Simulation summary

At the DFT-LDA level, monoclinic disodium carbonate ((100)-plane biaxial strain: +1.2%) shows a calculated min. direct gap of 3.536 eV.
According to HSE06@PBE, AlNO4 (P3221) has a calculated min. direct gap of 7.928 eV.
According to BLYP, Ag3AsO3 (R3c) (+2% biaxial strain in the (0001) plane) has a calculated min. direct gap of 2.237 eV.
According to r2SCAN meta-GGA, rutile germanium(IV) oxide (P42/mnm) has a calculated min. direct gap of 2.402 eV. In the lab, it shows a band gap of 4.68 eV (rutile, 10 K, optical absorption).
According to DFT (PBEsol), ordered In0.5Ga0.25Sc0.25N (I-4) has a calculated min. direct gap of 1.585 eV.
At the HSE06 hybrid DFT level, Nb2S5 (Pmmn) shows a calculated min. direct gap of 1.622 eV.
At the DFT (PBE) level, GeS (Pnma) (on the lattice of GeSe) shows a calculated min. direct gap of 1.540 eV. As measured, unstrained GeS (Pnma) has a smallest direct gap of 1.6 eV (single crystal, room-temperature absorption).
At the GW (G0W0@PBE) level, SnCO4 (I-4) ((001)-plane biaxial strain: +2.4%) shows a calculated min. direct gap of 5.125 eV.